First-principles data

Crystal; Space group; Case; Theory; Remark; Result; experiment
K₄IBrCl₂F₄; Amm2; -; PBEsol; -; bulk modulus 20 GPa; -
BaSrW₂O₈; I4̄; -; r2SCAN; -; "hole effective mass (harmonic mean over directions) 2.742 m_0; max. Γ phonon freq. (computed cell) 938.6 1/cm; energy of mixing ΔE_mix (reference states: BaWO₄ and SrWO₄, both in space group I41/a) 10.12 meV/atom"; -
B₂PN; Amm2; -; GFN1-xTB (tight binding); doubtful: it relaxed to a cell whose proportions differ from the given one's by over 8%; theoretical Eg 0.87 eV; -
MgCd₂HgSSe₃; Pm; -; HSE06; -; "lattice parameter along the a axis 7.367 Å; unit-cell parameter b 4.281 Å; lattice parameter c 7.394 Å; mass per unit volume 5.422 g/cm^3; average nearest-neighbor distance 2.571 Å; conventional-cell β 109.3 degrees"; -
AgInSn; Ima2; -; PET-OMAD-S (machine-learned potential); -; volume per atom 22.1 Å^3/atom; -
In₂Al₂AsSb₃; P4̄m2; -; r2SCAN; -; "C13 39.93 GPa; C33 77.24 GPa; C44 35.46 GPa; Hill-averaged Poisson ratio 0.273; Vickers hardness predicted by an empirical model 4.290 GPa; vL (polycrystal) 4.289 km s⁻¹"; -
K₂AlTlI₆; R3; with the lattice vectors of K₂ScTlI₆; r2SCAN; -; "softest optical mode frequency at q = 0 (negative if unstable) 27.89 1/cm; mean electronic dielectric constant ε∞ 3.721; isotropically averaged refractive index n(λ → ∞) 1.929"; -
Au2Ga2Se3Te; C2; -; PET-OMat-S (machine-learned potential); -; formation energy from the elements -0.30 eV atom⁻¹; -
Al₃Ga; Pm3̄m; -; r2SCAN; -; formation energy from the elements 0.05 eV atom⁻¹; -
ZrHf₂CN₂; Imm2; -; r2SCAN+rVV10; -; electronic density of states near the Fermi level (within about 0.2 eV) 0.251 states/eV per atom; -
H₃OBr; R3m; -; SevenNet-0+D3(BJ) (machine-learned potential); -; softest optical mode frequency at q = 0 (negative if unstable) 149.5 1/cm; -
Cu₄ZnAl; C2/m; -; r2SCAN; doubtful: it relaxed to a cell whose proportions differ from the given one's by over 8%; "electronic density of states near the Fermi level (within about 0.2 eV) 0.251 states/eV per atom; modulus of rigidity (Hill average) 42.35 GPa; VRH-averaged elastic modulus E 115.8 GPa; Hill-averaged Poisson ratio 0.367; vL (polycrystal) 5.061 km s⁻¹; polycrystalline shear wave velocity 2.323 km s⁻¹"; -
zircon-type LuPO4; I41/amd; at 8 GPa; DD-RSH-CAM+SOC; -; theoretical minimum direct energy gap 10.57 eV; LuPO4 (I41/amd) at ambient pressure: optical gap = 8.6 eV (host exciton creation energy)
Al₄GeO₈; C2/m; ε_[100] = -1%, uniaxial; TASK; -; theoretical Eg 6.09 eV; -
CaAlGeH; P3m1; -; r2SCAN+D3(BJ); -; volume per atom 17.5 Å^3/atom; -
ZnGeO₃ (zinc metagermanate); C2/m; with the lattice vectors of ZnSnO₃; Hartree-Fock; -; theoretical minimum direct energy gap 11.35 eV; -
NiAu; P4/nmm; -; r2SCAN; doubtful: two programs disagree under PBEsol; "lattice parameter c 7.021 Å; largest Ni–ligand distance in the first coordination shell 3.067 Å"; -
NbCuAl; P6₃/mmc; -; TPSS; -; electronic density of states near the Fermi level (within about 0.2 eV) 0.402 states/eV per atom; -
BaRu2GeP; I4mm; -; SCAN; -; electronic density of states near the Fermi level (within about 0.2 eV) 0.414 states/eV per atom; -
La₃ZnCd₂; P4/mmm; with the lattice vectors of La₃ZnIn₂; PBEsol; -; "average nearest-neighbor distance 3.282 Å; mean distance between the cadmium site and the 14 closest atoms 3.578 Å"; -
Ba₂MgSeO₆; Fm3̄m; -; r2SCAN; without LO-TO splitting; highest-frequency Γ mode without LO–TO splitting 675 1/cm; -
TiZnAl₂; I4/mmm; -; r2SCAN; -; "electronic density of states near the Fermi level (within about 0.2 eV) 0.753 states/eV per atom; average electron speed at the Fermi level 4.149 10⁵ m/s; direction-averaged Drude plasma frequency 5.030 eV; free-carrier plasma energy in the ab plane 5.075 eV; intraband plasma frequency ωp (E ∥ c) 4.938 eV; ⟨ρλ⟩ (orientational average) 9.466 10⁻¹⁶ Ω m²"; -
Pb4Be2S3Se3; C2/m; -; PBEsol; -; volume per atom 25.8 Å^3/atom; -
AuCd-type MoPt; -; -; PET-MAD-S 1.6 (machine-learned potential); -; softest optical mode frequency at q = 0 (negative if unstable) 91.20 1/cm; -
Ni₂SiO₄ (nickel(II) orthosilicate); Fd3̄m; (110) plane strained biaxially by -0.8%; PBEsol; without LO-TO splitting; highest-frequency Γ mode without LO–TO splitting 806 1/cm; unstrained Ni2SiO4 (spinel, Fd-3m): highest zone-centre phonon = 849 cm⁻¹ (Raman)
α-bismuth triselenide; -; ε_[0001] = -4.5%, uniaxial; r2SCAN+D3(BJ); -; softest optical mode frequency at q = 0 (negative if unstable) 42.57 1/cm; -
LiNbO3-type zinc metastannate; -; (112̄0) plane strained biaxially by +1%; HSE06; -; theoretical Eg 3.00 eV; unstrained ZnSnO3 (R3c): band gap = 3.4 eV
HfO2; Pca21; -3% biaxial strain in the (001) plane; r2SCAN0; -; theoretical minimum direct energy gap 7.185 eV; unstrained HfO2 (monoclinic, P21/c): smallest direct gap = 5.61 eV (powder, 300 K, diffuse reflectance)
CdMg₄SeTe₄; I4/mmm; 4 GPa; PBEsol; -; volume per atom 23.4 Å^3/atom; -
L10 iron platinum; -; -; r2SCAN+rVV10; -; "electronic density of states near the Fermi level (within about 0.2 eV) 0.610 states/eV per atom; average electron speed at the Fermi level 5.426 10⁵ m/s; spin polarization near EF -55.87 %; largest local spin magnetic moment μ_spin 3.248 Bohr magnetons"; ordered moment = 2.8 μB (for Fe, by neutron diffraction, on a bulk sample)
SnGe₃STe₃; Pm; -; r2SCAN; -; theoretical minimum direct energy gap 0.249 eV; -
Ga2AlBP4; R3m; -; GFN1-xTB (tight binding); -; volume per atom 19.6 Å^3/atom; -